CGeSi6 (No. 160)
functional: AM05
enthalpy of formation: 0.21 eV atom⁻¹

Ti4ZnInN2 (No. 187)
functional: r²SCAN
V/N: 13.7 Å^3/atom

BeMg3O4 (No. 121)
functional: MS-PBEl
theoretical electronic band gap: 4.39 eV

Ir2ZnAl (P4/mmm)
functional: PBEsol+SOC
N(E) within ~0.2 eV of EF: 0.307 states/eV per atom

Y3SeS2 (No. 164)
functional: HSE
enthalpy of formation: -2.13 eV atom⁻¹

InSeF (C2/m)
functional: rVV10
harmonic mean of the directional hole effective masses: 0.703 m₀
Hill-averaged shear modulus GH: 11.21 GPa
E_Hill: 29.83 GPa
νH: 0.330

stannite Cu2CdGeSe4 (I-42m)
functional: r²SCAN
V/N: 23.1 Å^3/atom

HfZrSi (No. 129)
functional: GGA-PBEsol
V/N: 18.6 Å^3/atom

LuScTa2O8 (No. 5)
functional: LDA
remark: doubtful
average electron effective mass: 1.45 m₀

MgGa2SiN4 (No. 121), 3 GPa
functional: r²SCAN
theoretical electronic band gap: 3.45 eV

Ti2CoRuPt2Al2 (No. 21)
functional: HISS
theoretical electronic band gap: 0.00 eV

Rh2CuGe (No. 123)
functional: HSE
enthalpy of formation: -0.46 eV atom⁻¹

In3GaAl2As6 (No. 115)
functional: r²SCAN
enthalpy of formation: -0.47 eV atom⁻¹

SnSi5 (No. 119)
functional: WC
enthalpy of formation: 0.09 eV atom⁻¹

Ag2TiS3 (No. 36)
functional: AM05
theoretical electronic band gap: 0.44 eV

B2Al2PAs3 (No. 8)
functional: r2SCAN+D3(BJ)
remark: doubtful
average electron effective mass: 0.26 m₀

cubic CsYbCl3, uniaxial ε_[110] = +2.4%, ε⊥ = 0
functional: GGA-PBEsol
static dielectric constant κ: 10.2

WNi3 (No. 139)
functional: r²SCAN
calculated density: 12.89 g/cm³
average nearest-neighbour interatomic distance: 2.510 Å
length of lattice vector a: 3.550 Å
c lattice constant: 7.355 Å
⟨dNN⟩ (W site, 12-fold coordination): 2.541 Å

tetrachlorosilane (SiCl4) (No. 15), 3 GPa
functional: rev-vdW-DF2
remark: without LO-TO splitting
maximum zone-center phonon frequency (no LO-TO splitting): 620 cm⁻¹

SrAlGaB2O7 (No. 146), biaxially strained by +3% in the (0001) plane
functional: HSE
theoretical minimum direct energy gap: 5.966 eV
strain energy per atom: 14.95 meV per atom
mean in-plane stress (negative in compression): 5.552 GPa

Mg3HgSe4 (P-43m)
functional: LDA
V/N: 25.9 Å^3/atom

Sr6S5Se (No. 12), biaxially strained by +0.75% in the (001) plane
functional: DSH
theoretical electronic band gap: 4.23 eV

NaZr2SbTe2 (No. 166)
functional: r²SCAN
V/N: 27.4 Å^3/atom

Rb2H2Te (C2/c), -0.8% biaxial strain in the (100) plane
functional: r²SCAN
V/N: 31.3 Å^3/atom

ordered Sr3Si0.5Ge0.5O (No. 44), 2 GPa
functional: PET-OMAD-S (machine-learned potential)
V/N: 24.0 Å^3/atom

ordered In0.25Al0.25Ga0.5Sb0.75As0.25 (No. 6)
functional: GGA-PBEsol
V/N: 28.7 Å^3/atom

KNa2InCl6 (R-3)
functional: r²SCAN
average electron effective mass: 0.79 m₀

Sc3ZnC (No. 176)
functional: revTPSS
remark: doubtful: it includes the strain energy of another functional's geometry
enthalpy of formation: -0.39 eV atom⁻¹

RbMgTlF4 (I4mm)
functional: SevenNet-l3i5 (machine-learned potential)
min. optical phonon freq. at Γ (imag. as negative): 50.43 cm⁻¹

Ag3AuSe2 (No. 155)
functional: r²SCAN
enthalpy of formation: -0.09 eV atom⁻¹
experiment: Ag3AuSe2 (I4132): formation enthalpy = -77.17 kJ/mol (powder, 298.15 K, EMF of solid-state galvanic cells)

NaScO2 (No. 141)
functional: r2SCANh
theoretical electronic band gap: 4.98 eV

ZrSi2 (Cmcm), at 6 GPa
functional: GGA-PBEsol
remark: without LO-TO splitting
maximum zone-center phonon frequency (no LO-TO splitting): 468 cm⁻¹